Simulation summary

We ran HSE06@PBE on defect chalcopyrite HgGa2S4 (I-4) and found that its theoretical E_gap is 2.68 eV. In the lab, HgGa2S4 (I-4) shows a band gap of 2.84 eV (defect chalcopyrite, 298 K). We ran HSE06 on CaO and found that its theoretical E_gap is 5.32 eV. When it is measured, the band gap is 7.0 eV. When AgAuZnGeTe4 (P2) (2 + 2 superlattice) is calculated with HSE06, the theoretical E_gap is 0.39 eV. When NaBC (P63/mmc) is calculated with mBJ, the theoretical E_gap is 2.27 eV. When ZnCdTaN3 (Cm) (1 + 1 superlattice) is calculated with DD-PBE0, the theoretical E_gap is 2.62 eV. We ran HSE03 on ZrPt2Ga (P63/mmc) and found that its theoretical E_gap is 0.00 eV. When K6OSeS (P-3m1) (2 + 2 superlattice) is calculated with HSE06, the theoretical E_gap is 2.92 eV. When rock-salt CdTe (Fm-3m) is calculated with HSE12s, the theoretical E_gap is 0.00 eV. In experiments on CdTe (zincblende, F-43m), the band gap is 1.49 eV (298 K, direct). When Fe3Pd4Ni (I4/mmm) is calculated with rVV10, the theoretical E_gap is 0.00 eV. When chalcopyrite ZnSnP2 (I-42d) is calculated with HSE12, the theoretical E_gap is 2.01 eV. When it is measured, the band gap is 1.6 eV (chalcopyrite). When LaAmI6 (P-6) (1 + 1 superlattice) is calculated with HSE06 (remark: doubtful), the theoretical E_gap is 0.65 eV. We ran SCAN0 on K2TaNbO6 (R3m) (2 + 2 superlattice) and found that its theoretical E_gap is 4.75 eV. Experiment gives KTa0.5Nb0.5O3 (alloy) a band gap of 3.6 eV.